Relaxed structures from a DFT study of Pb on Ge's site in GeO2 (P3121)

They can include metastable forms and reference structures, such as a clean host or a free molecule. Learned potentials proposed many of the starting structures, and made any amorphous part.

A periodic cell (Ge23O48Pb), relaxed in r2SCAN with forces of up to 0.23 eV/Å left:
72
Lattice="-4.9875 -8.6387 0 -9.9751 0 0 0 0 -11.3487" pbc="T T T"
Ge -8.595 -6.264 -11.347
Ge -11.054 -2.02 -11.304
O -6.614 -0.249 -11.079
O -4.349 -4.517 -10.955
O -9.235 -4.712 -10.817
O -1.665 -0.428 -10.836
O -4.091 -7.067 -9.999
O -11.352 -3.131 -9.957
O -6.284 -2.81 -9.959
O -8.729 -7.325 -9.946
Pb -12.846 -8.625 -9.454
Ge -7.668 -8.636 -9.457
Ge -5.3 -4.2 -9.49
Ge -10.288 -4.435 -9.426
O -11.266 -5.829 -8.954
O -6.363 -5.504 -8.956
O -3.738 -1.31 -8.966
O -9.068 -1.554 -8.915
O -6.647 -8.207 -8.081
O -4.245 -3.924 -8.101
O -9.337 -4.112 -7.964
O -11.59 -8.386 -7.836
Ge -6.058 -6.617 -7.613
Ge -3.604 -2.374 -7.567
Ge -11.004 -6.771 -7.469
Ge -8.698 -2.535 -7.499
O -4.369 -6.888 -7.153
O -6.984 -2.664 -7.099
O -1.941 -2.627 -7.051
O -9.313 -6.938 -7.027
O -4.47 -1.686 -6.191
O -11.857 -5.996 -6.122
O -6.837 -5.988 -6.149
O -9.419 -1.797 -6.066
Ge -13.548 -6.242 -5.7
Ge -6.148 -1.929 -5.72
Ge -8.506 -6.217 -5.633
Ge -1.138 -1.964 -5.623
O -4.225 -4.677 -5.226
O -6.761 -0.375 -5.169
O -1.743 -0.374 -5.186
O -9.177 -4.667 -5.132
O -13.814 -7.324 -4.328
O -6.289 -2.981 -4.304
O -8.745 -7.279 -4.242
O -11.313 -3.037 -4.235
Ge -5.24 -4.306 -3.826
Ge -7.787 -0.002 -3.784
Ge -2.749 -0.002 -3.783
Ge -10.227 -4.337 -3.744
O -11.275 -5.662 -3.264
O -6.326 -5.607 -3.336
O -3.76 -1.362 -3.324
O -8.825 -1.32 -3.244
O -11.753 -8.266 -2.396
O -6.731 -8.268 -2.379
O -4.196 -3.974 -2.434
O -9.217 -3.964 -2.341
Ge -6.128 -6.676 -1.945
Ge -8.567 -2.4 -1.868
Ge -3.53 -2.423 -1.93
Ge -11.138 -6.713 -1.847
O -4.434 -6.842 -1.502
O -9.461 -6.958 -1.372
O -1.861 -2.654 -1.415
O -6.877 -2.646 -1.44
O -11.976 -5.978 -0.467
O -6.932 -6.013 -0.517
O -4.339 -1.7 -0.538
O -9.366 -1.753 -0.42
Ge -3.715 -6.095 -0.073
Ge -6.03 -1.864 -0.094

A periodic cell (Ge23O48Pb, charge +2), relaxed in r2SCAN with forces of up to 0.54 eV/Å left:
72
Lattice="-4.9875 -8.6387 0 -9.9751 0 0 0 0 -11.3487" pbc="T T T"
O -4.313 -4.442 -10.96
Ge -6.003 -1.652 -10.999
O -9.071 -4.634 -10.788
O -1.455 -0.509 -10.662
O -6.736 -0.073 -10.178
O -8.694 -7.361 -10.028
O -4.02 -6.828 -9.967
O -11.389 -3.236 -10.01
O -6.183 -2.793 -9.701
Pb -9.232 -0.125 -9.661
Ge -10.207 -4.429 -9.446
Ge -5.212 -4.244 -9.439
Ge -2.686 -0.003 -9.442
O -11.182 -5.882 -9.224
O -9.018 -1.973 -9.011
O -6.372 -5.462 -8.918
O -3.724 -1.284 -8.889
O -11.702 -8.621 -8.691
O -6.377 -8.189 -8.293
O -4.097 -4.003 -8.09
Ge -11.044 -7.005 -7.896
O -9.355 -4.237 -7.896
Ge -6.122 -6.563 -7.56
Ge -3.559 -2.428 -7.526
Ge -8.669 -2.685 -7.381
O -9.416 -7.172 -7.201
O -4.458 -6.9 -7.114
O -6.973 -2.807 -6.978
O -1.879 -2.586 -7.047
O -11.86 -6.376 -6.449
O -7.061 -6.09 -6.181
O -4.459 -1.759 -6.175
O -9.418 -1.67 -6.152
Ge -13.482 -6.284 -5.756
Ge -8.765 -6.318 -5.76
Ge -6.11 -2.03 -5.634
Ge -1.119 -1.873 -5.614
O -9.233 -4.681 -5.243
O -4.073 -4.696 -5.198
O -6.741 -0.442 -5.222
O -1.85 -0.332 -5.201
O -13.667 -7.279 -4.315
O -8.92 -7.312 -4.307
O -6.23 -3.054 -4.209
O -11.175 -2.893 -4.187
Ge -12.642 -8.605 -3.785
Ge -7.858 -8.622 -3.793
Ge -5.139 -4.377 -3.806
Ge -10.1 -4.219 -3.761
O -6.196 -5.724 -3.397
O -11.183 -5.54 -3.344
O -3.916 -1.31 -3.276
O -8.71 -1.254 -3.202
O -6.842 -8.28 -2.378
O -11.665 -8.178 -2.374
O -9.083 -3.854 -2.333
O -4.316 -3.928 -2.293
Ge -6.103 -6.742 -1.97
Ge -11.057 -6.587 -1.94
Ge -8.494 -2.276 -1.792
Ge -3.77 -2.308 -1.834
O -4.428 -6.975 -1.428
O -9.409 -6.845 -1.39
O -2.06 -2.589 -1.442
O -6.881 -2.195 -1.091
O -11.948 -5.849 -0.592
O -6.842 -6.033 -0.521
O -9.473 -1.687 -0.399
O -4.387 -1.477 -0.362
Ge -3.665 -5.982 -0.183
Ge -8.517 -6.199 -0.021
Ge -11.16 -2.149 -0.02

A periodic cell (Ge23O48Pb, charge -1, atomic moments summing to 0.9 μB), relaxed in r2SCAN:
72
Lattice="-4.9875 -8.6387 0 -9.9751 0 0 0 0 -11.3487" pbc="T T T"
Ge -11.015 -2.103 -11.261
O -6.563 -0.133 -11.153
O -4.352 -4.418 -11.006
O -9.264 -4.76 -10.8
O -1.609 -0.494 -10.831
O -8.654 -7.341 -9.971
O -4.257 -6.961 -10
O -11.387 -3.243 -9.956
O -6.283 -2.718 -10.015
Pb -12.927 -8.621 -9.453
Ge -5.316 -4.111 -9.546
Ge -2.603 0 -9.465
Ge -10.305 -4.525 -9.384
O -6.4 -5.389 -8.97
O -3.664 -1.296 -8.953
O -11.268 -5.923 -8.913
O -9.204 -1.673 -8.943
O -6.58 -8.147 -8.11
O -4.272 -3.882 -8.133
O -9.347 -4.215 -7.924
O -11.526 -8.505 -7.766
Ge -6.014 -6.537 -7.676
Ge -3.6 -2.364 -7.559
Ge -8.738 -2.592 -7.544
Ge -10.986 -6.891 -7.432
O -4.334 -6.8 -7.186
O -7.014 -2.703 -7.132
O -9.272 -6.977 -7.024
O -1.958 -2.675 -7.009
O -6.801 -5.969 -6.182
O -4.494 -1.669 -6.208
O -11.819 -6.057 -6.088
O -9.4 -1.882 -6.053
Ge -6.193 -1.896 -5.793
Ge -13.527 -6.227 -5.703
Ge -8.463 -6.221 -5.661
Ge -11.087 -2.025 -5.598
O -4.163 -4.646 -5.227
O -6.797 -0.372 -5.162
O -1.695 -0.418 -5.186
O -9.172 -4.704 -5.119
O -13.863 -7.332 -4.357
O -6.29 -2.958 -4.369
O -8.674 -7.279 -4.257
O -11.295 -3.091 -4.209
Ge -5.223 -4.252 -3.865
Ge -7.836 -0.004 -3.792
Ge -2.694 -0.006 -3.793
Ge -10.21 -4.398 -3.719
O -6.309 -5.56 -3.382
O -3.691 -1.368 -3.327
O -11.277 -5.691 -3.212
O -8.874 -1.319 -3.238
O -4.199 -3.94 -2.458
O -11.803 -8.27 -2.409
O -6.682 -8.232 -2.399
O -9.16 -3.999 -2.352
Ge -6.107 -6.622 -1.989
Ge -8.549 -2.416 -1.882
Ge -3.494 -2.421 -1.917
Ge -11.188 -6.748 -1.784
O -4.419 -6.756 -1.538
O -6.842 -2.585 -1.488
O -9.491 -6.983 -1.366
O -1.832 -2.681 -1.398
O -6.953 -5.972 -0.578
O -4.305 -1.656 -0.561
O -12.011 -5.944 -0.443
O -9.339 -1.839 -0.408
Ge -6.018 -1.743 -0.144
Ge -8.593 -6.28 -0.022
Ge -3.765 -6.045 -0.045

A periodic cell (Ge23O48Pb, charge +1, atomic moments summing to 0.8 μB), relaxed in r2SCAN with forces of up to 0.10 eV/Å left:
72
Lattice="-4.9875 -8.6387 0 -9.9751 0 0 0 0 -11.3487" pbc="T T T"
Ge -11.055 -2.027 -11.304
O -6.629 -0.255 -11.091
O -4.348 -4.506 -10.954
O -9.231 -4.717 -10.819
O -1.652 -0.431 -10.828
O -8.73 -7.332 -9.953
O -4.093 -7.074 -10.016
O -11.35 -3.133 -9.952
O -6.289 -2.803 -9.957
Pb -12.882 -8.626 -9.456
Ge -7.664 -8.637 -9.457
Ge -5.296 -4.195 -9.484
Ge -10.286 -4.438 -9.431
O -11.271 -5.833 -8.957
O -6.359 -5.499 -8.96
O -3.74 -1.305 -8.96
O -9.067 -1.553 -8.901
O -6.64 -8.203 -8.087
O -4.238 -3.919 -8.099
O -9.331 -4.124 -7.968
O -11.615 -8.379 -7.827
Ge -6.065 -6.61 -7.611
Ge -3.592 -2.372 -7.565
Ge -11 -6.751 -7.461
Ge -8.696 -2.554 -7.484
O -4.368 -6.873 -7.162
O -6.977 -2.666 -7.1
O -9.313 -6.944 -7.031
O -1.932 -2.629 -7.047
O -4.465 -1.68 -6.194
O -11.864 -6.006 -6.111
O -6.841 -5.985 -6.148
O -9.414 -1.798 -6.06
Ge -13.564 -6.23 -5.701
Ge -6.135 -1.943 -5.72
Ge -8.507 -6.221 -5.632
Ge -1.138 -1.962 -5.616
O -4.23 -4.666 -5.22
O -6.758 -0.377 -5.171
O -1.738 -0.369 -5.184
O -9.19 -4.671 -5.147
O -13.818 -7.325 -4.332
O -6.294 -2.978 -4.298
O -8.749 -7.28 -4.241
O -11.313 -3.031 -4.227
Ge -10.23 -4.338 -3.754
Ge -5.24 -4.305 -3.814
Ge -7.801 -0.002 -3.784
Ge -2.749 -0.001 -3.784
O -11.284 -5.664 -3.269
O -6.325 -5.608 -3.338
O -3.761 -1.361 -3.326
O -8.828 -1.318 -3.236
O -11.75 -8.263 -2.392
O -6.729 -8.271 -2.38
O -4.197 -3.972 -2.423
O -9.217 -3.978 -2.35
Ge -6.13 -6.678 -1.949
Ge -8.579 -2.414 -1.866
Ge -3.522 -2.419 -1.933
Ge -11.127 -6.696 -1.845
O -4.429 -6.841 -1.509
O -6.878 -2.636 -1.455
O -9.457 -6.961 -1.37
O -1.857 -2.657 -1.415
O -11.97 -5.976 -0.463
O -6.924 -6.011 -0.518
O -4.331 -1.698 -0.536
O -9.36 -1.77 -0.409
Ge -3.715 -6.077 -0.087
Ge -6.018 -1.886 -0.105
Ge -8.584 -6.265 -0.001

A periodic cell (Ge23O48Pb, charge +2), relaxed in r2SCAN with forces of up to 0.38 eV/Å left:
72
Lattice="-4.9875 -8.6387 0 -9.9751 0 0 0 0 -11.3487" pbc="T T T"
Ge -8.65 -6.295 -11.319
Ge -6.414 -2.104 -11.215
O -9.323 -4.715 -10.925
O -4.377 -4.438 -10.947
O -1.915 -0.359 -10.889
O -4.248 -7.062 -10.277
O -7.272 -0.765 -10.229
O -11.335 -2.976 -9.95
O -8.775 -7.241 -9.827
O -6.546 -3.172 -9.836
Ge -10.225 -4.247 -9.497
Ge -7.738 -8.604 -9.392
Ge -5.285 -4.32 -9.413
O -8.374 -1.137 -9.27
Pb -12.745 -7.474 -9.066
O -6.278 -5.667 -8.888
O -3.808 -1.266 -8.864
O -11.128 -5.632 -8.772
O -9.087 -3.825 -8.216
O -6.538 -8.322 -8.097
O -4.168 -3.968 -8.102
O -11.395 -8.086 -7.761
Ge -8.321 -2.315 -7.775
Ge -5.954 -6.758 -7.555
Ge -3.525 -2.413 -7.553
Ge -10.654 -6.525 -7.253
O -4.152 -6.832 -7.243
O -1.828 -2.698 -7.19
O -6.718 -2.536 -7.143
O -8.973 -6.775 -6.963
O -9.325 -1.517 -6.542
O -4.276 -1.784 -6.08
O -6.519 -6.142 -6.006
O -11.709 -5.847 -6.012
Ge -10.912 -1.966 -5.851
Ge -13.401 -6.232 -5.649
Ge -5.97 -1.944 -5.635
Ge -8.181 -6.266 -5.423
O -1.696 -0.498 -5.226
O -8.994 -4.751 -5.075
O -4.142 -4.739 -5.08
O -6.558 -0.385 -5.078
O -11.099 -3.042 -4.462
O -13.754 -7.453 -4.45
O -6.325 -3.094 -4.354
O -8.659 -7.448 -4.222
Ge -10.215 -4.418 -3.837
Ge -5.324 -4.421 -3.796
Ge -2.733 -0.254 -3.813
Ge -7.723 -0.073 -3.783
O -6.504 -5.703 -3.422
O -8.787 -1.425 -3.41
O -11.302 -5.721 -3.322
O -3.93 -1.426 -3.271
O -6.721 -8.451 -2.409
O -11.905 -8.27 -2.272
O -9.413 -4.003 -2.325
O -4.515 -3.99 -2.273
Ge -6.292 -6.794 -2.029
Ge -11.176 -6.714 -1.867
Ge -8.797 -2.41 -1.943
Ge -3.935 -2.386 -1.783
O -4.551 -6.762 -1.703
O -9.557 -7.051 -1.284
O -7.158 -2.652 -1.34
O -2.269 -2.683 -1.303
O -7.003 -6.104 -0.564
O -9.645 -1.662 -0.598
O -12.071 -6.044 -0.459
O -4.813 -1.613 -0.42
Ge -3.859 -5.953 -0.327
Ge -1.31 -1.929 -0.04

A periodic cell (Ge23O48Pb), relaxed in r2SCAN with forces of up to 0.20 eV/Å left:
72
Lattice="-4.9875 -8.6387 0 -9.9751 0 0 0 0 -11.3487" pbc="T T T"
Ge -11.027 -2.03 -11.295
O -6.571 -0.283 -11.118
O -4.35 -4.55 -10.927
O -9.242 -4.734 -10.806
O -1.644 -0.44 -10.828
O -8.745 -7.361 -9.979
O -14.033 -7.134 -9.99
O -11.349 -3.146 -9.962
O -6.302 -2.833 -9.986
Ge -5.323 -4.22 -9.481
Pb -7.843 -0.093 -9.519
Ge -2.691 -0.02 -9.469
Ge -10.3 -4.457 -9.418
O -11.304 -5.829 -8.954
O -6.38 -5.533 -8.968
O -3.744 -1.341 -8.989
O -9.138 -1.528 -8.876
O -6.705 -8.218 -8.067
O -4.291 -3.923 -8.079
O -9.342 -4.125 -7.963
O -11.636 -8.422 -7.867
Ge -6.112 -6.629 -7.6
Ge -3.633 -2.374 -7.566
Ge -11.071 -6.806 -7.485
Ge -8.739 -2.54 -7.483
O -4.431 -6.881 -7.126
O -7.019 -2.663 -7.102
O -9.378 -6.958 -7.034
O -1.976 -2.636 -7.033
O -6.911 -5.973 -6.162
O -4.506 -1.663 -6.208
O -11.904 -6.035 -6.127
O -9.452 -1.818 -6.039
Ge -8.58 -6.212 -5.654
Ge -3.622 -6.235 -5.691
Ge -6.181 -1.918 -5.73
Ge -1.176 -1.96 -5.609
O -9.254 -4.665 -5.151
O -4.239 -4.655 -5.226
O -6.812 -0.369 -5.188
O -1.766 -0.358 -5.193
O -13.846 -7.308 -4.304
O -6.308 -2.964 -4.31
O -8.777 -7.259 -4.242
O -11.352 -3.016 -4.209
Ge -12.798 -8.626 -3.786
Ge -7.75 -8.607 -3.788
Ge -5.244 -4.275 -3.822
Ge -10.26 -4.321 -3.736
O -6.314 -5.584 -3.328
O -3.755 -1.339 -3.317
O -11.316 -5.63 -3.237
O -8.843 -1.302 -3.222
O -11.755 -8.259 -2.414
O -6.736 -8.241 -2.392
O -9.21 -3.961 -2.36
O -4.179 -3.955 -2.445
Ge -6.12 -6.657 -1.944
Ge -8.556 -2.404 -1.872
Ge -3.479 -2.419 -1.949
Ge -11.15 -6.71 -1.848
O -4.435 -6.846 -1.484
O -6.856 -2.662 -1.476
O -9.468 -6.951 -1.391
O -1.812 -2.642 -1.429
O -6.941 -6.005 -0.52
O -4.293 -1.746 -0.532
O -11.972 -5.999 -0.449
O -9.325 -1.784 -0.389
Ge -5.99 -1.91 -0.128
Ge -8.602 -6.277 -0.011
Ge -3.71 -6.126 -0.042

A periodic cell (Ge23O48Pb, charge -1, atomic moments summing to 0.9 μB), relaxed in r2SCAN:
72
Lattice="-4.9875 -8.6387 0 -9.9751 0 0 0 0 -11.3487" pbc="T T T"
Ge -11.057 -2.074 -11.279
O -6.64 -0.108 -11.145
O -4.382 -4.386 -11.03
O -1.65 -0.463 -10.852
O -9.268 -4.724 -10.808
O -4.313 -6.926 -10.027
O -6.276 -2.676 -9.976
O -8.645 -7.288 -9.943
O -11.379 -3.192 -9.94
Ge -7.584 -8.596 -9.457
Ge -5.304 -4.076 -9.543
Pb -12.915 -8.503 -9.39
Ge -10.296 -4.478 -9.384
O -9.106 -1.629 -8.97
O -11.234 -5.893 -8.902
O -6.389 -5.342 -8.941
O -3.654 -1.25 -8.931
O -4.215 -3.862 -8.162
O -6.534 -8.122 -8.125
O -9.335 -4.162 -7.93
O -11.449 -8.478 -7.748
Ge -5.975 -6.513 -7.678
Ge -8.685 -2.554 -7.564
Ge -3.56 -2.345 -7.563
Ge -10.918 -6.858 -7.423
O -4.286 -6.774 -7.207
O -6.971 -2.709 -7.125
O -9.202 -6.932 -7.031
O -1.915 -2.66 -7.029
O -6.739 -5.971 -6.161
O -4.452 -1.69 -6.191
O -11.77 -6.042 -6.078
O -9.363 -1.847 -6.075
Ge -6.151 -1.917 -5.778
Ge -13.481 -6.233 -5.708
Ge -8.401 -6.222 -5.637
Ge -11.043 -2.03 -5.609
O -4.129 -4.665 -5.204
O -1.681 -0.438 -5.179
O -9.122 -4.714 -5.09
O -6.747 -0.389 -5.15
O -13.839 -7.364 -4.39
O -6.273 -2.985 -4.364
O -8.66 -7.306 -4.262
O -11.263 -3.106 -4.231
Ge -5.223 -4.293 -3.864
Ge -7.817 -0.03 -3.804
Ge -2.699 -0.049 -3.795
Ge -10.201 -4.421 -3.719
O -6.321 -5.602 -3.407
O -8.852 -1.356 -3.272
O -3.711 -1.402 -3.338
O -11.275 -5.712 -3.219
O -11.814 -8.282 -2.402
O -6.701 -8.268 -2.39
O -4.242 -3.96 -2.431
O -9.186 -4.011 -2.328
Ge -6.136 -6.651 -1.998
Ge -8.574 -2.422 -1.88
Ge -3.56 -2.428 -1.9
Ge -11.213 -6.755 -1.775
O -4.443 -6.759 -1.556
O -1.9 -2.695 -1.38
O -6.879 -2.594 -1.445
O -9.521 -6.988 -1.336
O -6.977 -5.968 -0.601
O -4.365 -1.611 -0.572
O -12.046 -5.924 -0.457
O -9.395 -1.795 -0.448
Ge -3.803 -6.018 -0.073
Ge -6.071 -1.712 -0.119
Ge -8.611 -6.256 -0.017

A periodic cell (Ge23O48Pb, charge -2), relaxed in r2SCAN with forces of up to 0.23 eV/Å left:
72
Lattice="-4.9875 -8.6387 0 -9.9751 0 0 0 0 -11.3487" pbc="T T T"
Ge -8.582 -6.22 -11.324
Ge -11.022 -2.095 -11.257
Ge -6.072 -1.726 -11.316
O -6.727 -0.186 -10.959
O -1.582 -0.48 -10.768
O -9.195 -4.684 -10.75
O -4.421 -5.904 -10.151
O -6.14 -2.907 -9.985
O -8.64 -7.291 -9.936
O -11.338 -3.206 -9.914
Ge -5.127 -4.315 -9.62
Pb -13.349 -8.383 -9.535
Ge -7.617 -8.622 -9.444
Ge -10.229 -4.454 -9.315
O -8.917 -1.841 -9.054
O -11.173 -5.9 -8.964
O -3.72 -1.244 -8.925
O -6.465 -5.228 -8.745
O -4.052 -3.938 -8.239
O -6.568 -8.13 -8.123
O -11.798 -8.458 -7.873
O -9.346 -4.212 -7.802
Ge -6.11 -6.498 -7.603
Ge -8.6 -2.602 -7.552
Ge -3.562 -2.395 -7.6
Ge -11.048 -6.954 -7.523
O -4.407 -6.809 -7.201
O -1.89 -2.586 -7.076
O -9.358 -7.115 -6.983
O -6.928 -2.799 -7.004
O -11.831 -6.042 -6.176
O -4.418 -1.767 -6.187
O -9.343 -1.809 -6.116
O -6.873 -6.162 -6.049
Ge -13.517 -6.271 -5.762
Ge -6.101 -1.963 -5.707
Ge -8.549 -6.419 -5.585
Ge -11.021 -2.008 -5.64
O -4.233 -4.723 -5.274
O -9.089 -4.825 -5.067
O -1.698 -0.476 -5.08
O -6.65 -0.398 -5.122
O -13.779 -7.373 -4.391
O -11.22 -3.128 -4.291
O -6.23 -2.985 -4.26
O -8.751 -7.483 -4.183
Ge -5.206 -4.346 -3.852
Ge -7.75 -0.029 -3.799
Ge -10.159 -4.409 -3.737
Ge -2.744 -0.2 -3.672
O -6.324 -5.626 -3.359
O -11.198 -5.755 -3.296
O -8.764 -1.371 -3.269
O -3.683 -1.577 -3.191
O -4.1 -4.091 -2.505
O -11.804 -8.273 -2.357
O -6.692 -8.299 -2.332
O -9.179 -3.986 -2.325
Ge -6.129 -6.683 -1.962
Ge -8.512 -2.417 -1.851
Ge -11.126 -6.748 -1.828
Ge -3.645 -2.574 -1.635
O -4.426 -6.747 -1.501
O -6.847 -2.613 -1.355
O -1.889 -2.646 -1.353
O -9.457 -6.942 -1.324
O -6.941 -5.966 -0.562
O -11.953 -5.846 -0.557
O -4.456 -1.37 -0.625
O -9.389 -1.756 -0.47
Ge -3.705 -5.55 -0.393
O -4.049 -3.837 -0.067

A periodic cell (Ge23O48Pb, charge -2), relaxed in r2SCAN with forces of up to 0.26 eV/Å left:
72
Lattice="-4.9875 -8.6387 0 -9.9751 0 0 0 0 -11.3487" pbc="T T T"
O -11.487 -8.484 -11.343
Ge -3.998 -5.909 -11.237
Ge -11.029 -2.238 -11.171
O -4.492 -4.221 -10.998
O -9.412 -4.871 -10.778
O -1.577 -0.591 -10.833
O -6.332 -2.361 -10.08
O -8.553 -7.347 -10.008
O -11.435 -3.367 -9.856
O -4.62 -6.766 -9.838
Ge -5.449 -3.793 -9.551
Ge -7.478 -8.615 -9.463
Pb -12.948 -8.464 -9.338
Ge -10.383 -4.699 -9.31
O -6.52 -5.09 -8.981
O -9.303 -1.601 -8.898
O -3.527 -1.257 -8.881
O -11.272 -6.12 -8.733
O -6.492 -8.009 -8.152
O -4.34 -3.738 -8.168
Ge -5.84 -6.38 -7.936
O -9.356 -4.272 -7.936
Ge -8.771 -2.623 -7.616
Ge -3.54 -2.324 -7.486
O -6.336 -0.084 -7.487
O -7.019 -2.664 -7.27
Ge -10.908 -7.037 -7.209
O -4.217 -6.695 -7.237
O -9.169 -6.987 -7.002
O -1.958 -2.823 -6.911
O -6.656 -5.909 -6.333
O -4.45 -1.61 -6.166
Ge -6.236 -1.618 -6.05
O -9.35 -2.099 -6.015
O -11.797 -6.164 -5.925
Ge -13.553 -6.215 -5.654
Ge -8.264 -6.215 -5.699
Ge -11.011 -2.26 -5.497
O -4.097 -4.588 -5.232
O -1.522 -0.602 -5.147
O -6.974 -0.299 -5.124
O -9.207 -4.877 -5.025
O -6.306 -2.799 -4.599
O -14.037 -7.317 -4.341
O -8.467 -7.337 -4.339
O -11.282 -3.326 -4.127
Ge -5.281 -4.072 -4.01
Ge -2.524 -0.057 -3.814
Ge -8.043 -0.031 -3.776
Ge -10.251 -4.683 -3.591
O -6.33 -5.432 -3.501
O -3.548 -1.383 -3.326
O -9.066 -1.386 -3.245
O -11.369 -5.849 -2.929
O -4.353 -3.842 -2.506
O -12.065 -8.355 -2.361
O -6.575 -8.141 -2.427
O -9.128 -4.119 -2.321
Ge -6.135 -6.468 -2.086
Ge -8.634 -2.485 -1.912
Ge -3.503 -2.43 -1.905
O -6.904 -2.486 -1.542
Ge -11.382 -6.995 -1.445
O -4.51 -6.6 -1.446
O -9.593 -7.043 -1.346
O -1.897 -2.801 -1.294
O -7.066 -5.852 -0.707
O -4.341 -1.538 -0.643
O -9.37 -1.989 -0.381
Ge -6.069 -1.515 -0.302
O -12.214 -5.962 -0.227
Ge -8.637 -6.312 -0.076

A periodic cell (Ge23O48Pb, charge -1, atomic moments summing to 0.9 μB), relaxed in r2SCAN with forces of up to 0.26 eV/Å left:
72
Lattice="-4.9875 -8.6387 0 -9.9751 0 0 0 0 -11.3487" pbc="T T T"
Ge -8.531 -6.264 -11.324
Ge -11.012 -2.083 -11.281
Ge -6.016 -1.831 -11.333
O -4.354 -4.328 -11.165
O -6.63 -0.239 -11.023
O -9.166 -4.725 -10.769
O -1.569 -0.477 -10.779
O -8.672 -7.363 -9.961
O -11.363 -3.25 -9.994
O -4.098 -6.54 -9.911
O -6.195 -2.874 -9.912
Ge -5.206 -4.32 -9.581
Pb -13.101 -8.528 -9.488
Ge -2.643 -0.04 -9.451
Ge -10.253 -4.491 -9.385
O -11.199 -5.918 -8.982
O -9.113 -1.745 -8.977
O -3.709 -1.351 -8.993
O -6.413 -5.454 -8.922
O -4.145 -4.018 -8.18
O -6.636 -8.209 -8.074
O -9.36 -4.202 -7.883
O -11.69 -8.459 -7.841
Ge -6.097 -6.595 -7.606
Ge -3.614 -2.444 -7.613
Ge -11.045 -6.889 -7.495
Ge -8.712 -2.588 -7.512
O -4.425 -6.905 -7.116
O -1.953 -2.63 -7.053
O -9.357 -7.031 -6.988
O -7.021 -2.766 -7.031
O -11.871 -6.008 -6.175
O -4.49 -1.749 -6.25
O -6.887 -6 -6.14
O -9.425 -1.792 -6.087
Ge -13.549 -6.24 -5.713
Ge -6.164 -1.935 -5.74
Ge -8.56 -6.225 -5.646
Ge -1.141 -1.943 -5.645
O -4.236 -4.674 -5.251
O -6.725 -0.366 -5.172
O -1.748 -0.355 -5.191
O -9.182 -4.656 -5.145
O -13.763 -7.298 -4.306
O -6.253 -2.937 -4.275
O -8.727 -7.247 -4.208
O -11.293 -2.995 -4.234
Ge -12.716 -8.616 -3.777
Ge -7.714 -8.612 -3.769
Ge -5.204 -4.268 -3.828
Ge -10.201 -4.29 -3.748
O -11.226 -5.635 -3.278
O -6.27 -5.574 -3.306
O -3.731 -1.329 -3.304
O -8.753 -1.295 -3.217
O -4.113 -3.942 -2.478
O -11.67 -8.233 -2.413
O -6.675 -8.24 -2.388
O -9.165 -3.936 -2.363
Ge -11.06 -6.683 -1.863
Ge -6.061 -6.659 -1.933
Ge -3.539 -2.38 -1.887
Ge -8.489 -2.39 -1.848
O -4.368 -6.843 -1.48
O -9.385 -6.913 -1.378
O -6.817 -2.637 -1.381
O -1.862 -2.631 -1.403
O -6.864 -6.02 -0.491
O -11.899 -5.897 -0.518
O -4.34 -1.602 -0.534
O -9.347 -1.78 -0.427
Ge -3.645 -5.925 -0.141

A periodic cell (Ge23O48Pb, charge -2), relaxed in r2SCAN with forces of up to 0.20 eV/Å left:
72
Lattice="-4.9875 -8.6387 0 -9.9751 0 0 0 0 -11.3487" pbc="T T T"
Ge -3.88 -5.952 -11.283
Ge -10.93 -2.256 -11.122
O -4.393 -4.271 -11.006
O -9.355 -4.886 -10.776
O -1.519 -0.614 -10.814
O -6.287 -2.445 -10.13
O -8.51 -7.363 -10.024
O -4.484 -6.865 -9.937
O -11.439 -3.445 -9.896
Ge -5.39 -3.868 -9.59
Ge -2.463 -0.001 -9.469
Pb -12.97 -8.608 -9.444
Ge -10.375 -4.758 -9.334
O -6.465 -5.169 -9.022
O -9.405 -1.743 -8.983
O -3.515 -1.278 -8.905
O -11.271 -6.186 -8.793
O -4.355 -3.756 -8.157
O -6.491 -8.029 -8.136
O -9.379 -4.351 -7.923
Ge -5.917 -6.388 -7.84
Ge -8.833 -2.678 -7.642
Ge -3.566 -2.328 -7.497
O -6.396 -0.119 -7.536
Ge -10.959 -7.08 -7.251
O -7.081 -2.677 -7.297
O -4.273 -6.683 -7.224
O -9.224 -7.056 -6.968
O -1.987 -2.806 -6.898
O -6.747 -5.883 -6.306
O -4.493 -1.603 -6.198
O -9.389 -2.075 -6.06
Ge -6.28 -1.63 -6.086
O -11.819 -6.16 -5.984
Ge -8.356 -6.218 -5.687
Ge -3.587 -6.191 -5.665
Ge -11.038 -2.219 -5.498
O -4.103 -4.563 -5.25
O -1.529 -0.551 -5.158
O -6.974 -0.287 -5.158
O -9.25 -4.841 -5.05
O -6.32 -2.794 -4.62
O -14.021 -7.295 -4.345
O -8.478 -7.299 -4.29
O -11.283 -3.274 -4.109
Ge -5.258 -4.026 -4.004
Ge -8.015 -0.005 -3.791
Ge -2.503 -0.01 -3.797
Ge -10.244 -4.631 -3.585
O -6.297 -5.387 -3.488
O -9.032 -1.36 -3.251
O -3.491 -1.36 -3.31
O -11.314 -5.852 -2.957
O -4.284 -3.811 -2.529
O -12 -8.352 -2.396
O -6.527 -8.102 -2.429
O -9.094 -4.088 -2.336
Ge -6.066 -6.433 -2.09
Ge -8.581 -2.458 -1.923
Ge -3.398 -2.427 -1.903
O -6.841 -2.483 -1.589
Ge -11.291 -7.008 -1.484
O -4.42 -6.569 -1.515
O -9.505 -7.049 -1.373
O -1.792 -2.782 -1.286
O -6.993 -5.839 -0.696
O -4.26 -1.569 -0.63
O -9.284 -1.967 -0.373
O -12.099 -5.968 -0.27
Ge -5.991 -1.553 -0.322
Ge -8.568 -6.316 -0.085
O -11.411 -8.52 -0.024
